Formula, Space group, Case, Method, Remark, Result, experiment
CdAlBiTe, Pca21, -, DFT-r2SCAN, -, shear modulus 19 GPa; Young's modulus 49 GPa, -
LiGaMo2O8, "P-1, triclinic", temperature: 300, "Boltzmann equation in PET-MAD, on a structure that the potential relaxed and DFT didn't", -, "mean lattice thermal conductivity at 300 K by the Boltzmann equation in a learned potential 1.71 W/(m K); lattice thermal conductivity in its best direction at 300 K by the Boltzmann equation in a learned potential 1.83 W/(m K); lattice thermal conductivity in its worst direction at 300 K by the Boltzmann equation in a learned potential 1.57 W/(m K); ratio of the best direction's lattice thermal conductivity to the worst's at 300 K by the Boltzmann equation in a learned potential 1.17; mean lattice thermal conductivity with one isotope of each element at 300 K by the Boltzmann equation in a learned potential 1.72 W/(m K); mean width of the phonons, as a share of their frequency, at 300 K by the Boltzmann equation in a learned potential 4.30 %", -
Ti3SnO8, "Cmmm, orthorhombic", -, "HSE06, on the structure from r2SCANh, of the electrons alone, at long wavelengths", -, refractive index in HSE06 2.320; birefringence in HSE06 0.201, -
P4ON6, Pnnm, -, "r2SCAN, harmonic", -, "lowest optical phonon at Γ (negative if imaginary) by r2SCAN 80 cm⁻¹; highest phonon at Γ without the LO shift by r2SCAN 1440 cm⁻¹; lowest phonon among the waves that double the cell (negative if imaginary) by r2SCAN -42 cm⁻¹; most imaginary phonon (negative, or 0 if there is none) by r2SCAN -42 cm⁻¹; top of the phonon spectrum by r2SCAN 1498 cm⁻¹", -
corundum-type In2S3, -, -, "r2SCAN+rVV10 with independent particles and HSE06's gap, where absorption reaches 1 per μm", "by direct transitions alone, 0.48 eV above the indirect gap", photon energy at which absorption reaches 1 per μm 1.97 eV, -
Sc2GeTe4, "C2/m, monoclinic", "temperature: 300, carriers: electrons, doping: 19", phonons at Γ and the response to a field (r2SCAN+rVV10), -, "static permittivity, as AMSET was given it 47.9; polar phonon's effective energy 20 meV", -
MgCrV(PO4)2(OH)2, "P-1, triclinic", -, r2SCAN+U, -, net magnetic moment 0.00 μB per atom, -
AgCN, "R3m, rhombohedral", -, an optimally tuned hybrid with spin-orbit coupling, -, calculated band gap 5.46 eV, -
C40 NbGe2, -, -, linear response in r2SCAN, -, electron-phonon coupling λ 0.70, "electron–phonon coupling constant 0.51 (single crystal, by McMillan's formula, inverted McMillan equation)"
BiInSe3, "R3m, rhombohedral", -, ensemble Monte Carlo (on r2SCAN's valleys corrected by HSE06), -, mean velocity of electrons over their first 50 nm at 100 kV/cm 1.12 10⁷ cm/s; drift velocity of electrons at 100 kV/cm 0.65 10⁷ cm/s, -
Mg7In5, "C2/m, monoclinic", -, DFT-r2SCAN, -, volume 23.0 Å³ per atom, -
ThOTe, "P4/nmm, tetragonal", -, r2SCAN's bands fitted to HSE06's (with spin-orbit coupling), -, "band gap of the bands used, in HSE06 with spin-orbit coupling 0.15 eV", -
MgBe2Te3, "Imm2, orthorhombic", -, DFT-PBEsol, -, shear modulus 25 GPa; Young's modulus 65 GPa, -
ScSe, "P6_3/mmc, hexagonal", (10-11) face, DFT-r2SCAN, -, surface energy 1.00 J/m², -
thortveitite-type Lu2Si2O7, -, -, DFT-r2SCAN, -, density 6.24 g/cm³; energy above competing phases -20 meV/atom; cohesive energy 6.93 eV/atom, "density 6.23 g/cm³ (thortveitite type, monoclinic)"
Zr6Co16Ge7, "Fm-3m, cubic", -, "Meep, on r2SCAN", -, wire-grid extinction ratio at 193 nm 21.9 dB; wire-grid transmittance at 193 nm 28 %, -